Simulation summary

[PBEsol] 4H-Ag (P63/mmc), -2% biaxial strain in the (0001) plane: V/N = 16.3 Å³/atom; vs experiment: unstrained Ag (P63/mmc): volume = 18.04 Å³/atom (diffraction)